Simulation summary

alpha-HgS
functional: rev-vdW-DF2
calculated widest gap near the Fermi level: 1.151 eV
calculated gap between filled and empty levels: 1.151 eV
measured: band gap = 2.0 eV

CsScBrCl2 (P4/mmm, tetragonal)
functional: GGA-PBEsol
bulk modulus: 37 GPa

PtNiSi2 (010) (Pmc21, orthorhombic), slab thickness = 5.9 Å
functional: r2SCAN meta-GGA
remark: doubtful
density of states at the Fermi level: 0.864 states/eV per atom

Ti6GaBSb (P-6, hexagonal)
functional: SCAN
density of states within about 0.4 eV of the Fermi level: 0.707 states/eV per atom

Te2GeO6 (P21/c), (010) surface, 6.9 Å film
functional: r2SCAN meta-GGA
remark: doubtful: it includes the strain energy of another functional's geometry
surface energy: 0.65 J/m²

Ba2TiSnO6 (P4/mmm)
functional: GGA-PBEsol
volume: 13.3 Å³ per atom

3C-SiC
functional: PET-OMAD-S (machine-learned potential)
longitudinal speed of sound in a polycrystal: 11.74 km/s
transverse speed of sound in a polycrystal: 7.330 km/s
elastic Debye temperature: 1103 K
measured: longitudinal speed of sound = 11.2 km/s (cubic), Debye temperature = 1200 K (3C); SiC (phase not stated): transverse speed of sound = 7485 m/s (ceramic)

KInS2 (R-3m, rhombohedral), V_K[0], supercell size: 28 atoms, reference: pure elements
functional: GGA-PBE
formation energy: 3.04 eV

inverse spinel Mg2TiO4 (Imma, orthorhombic), V_O[0] (next to 3 Mg and 1 Ti), 28-atom supercell
functional: GGA-PBEsol
remark: doubtful: the moment doesn't fit the electron count, so bands are partly filled on this k-mesh
net spin moment of the cell: 0.619 μB
largest spin moment on one atom: 0.220 μB

ordered Hf0.5Zr0.5TiN (100) (Cmmm, orthorhombic), slab thickness = 3.5 Å
functional: GGA-PBEsol
work function: 3.83 eV

Mg3H2Cl4 (100) (I4/mmm, tetragonal), slab thickness = 14.6 Å
functional: HSE06@PBE
electron affinity: 3.05 eV

Pd (001), slab thickness = 5.9 Å
functional: r2SCAN meta-GGA
work function: 5.11 eV
measured: Pd (Fm-3m): work function = 5.12 eV (given as minus the chemical potential of the bulk metal)

NbRh (110) (P4/mmm, tetragonal), slab thickness = 10.0 Å
functional: r2SCAN meta-GGA
work function: 4.35 eV

ordered Sr0.75Ca0.25Si2 (R32, rhombohedral), Si_i[0], supercell size: 24 atoms, reference: pure elements
functional: r2SCAN meta-GGA
formation energy: 2.50 eV

chromatite (CaCrO4), (110)-oriented surface, slab thickness = 13.0 Å
functional: GGA-PBE
remark: doubtful
ionization energy: 7.46 eV

tetragonal BaO2 (I4/mmm), (110) surface, 16.0 Å film
functional: r2SCAN meta-GGA
ionization energy: 3.34 eV